## A15 V₃Pt
DFT-PBEsol results
cell volume per atom: 13.5 Å³/atom
measured: volume = 13.95 Å³/atom (diffraction)

## Sc₅P₄S (#139)
HISS results
cell volume per atom: 18.4 Å³/atom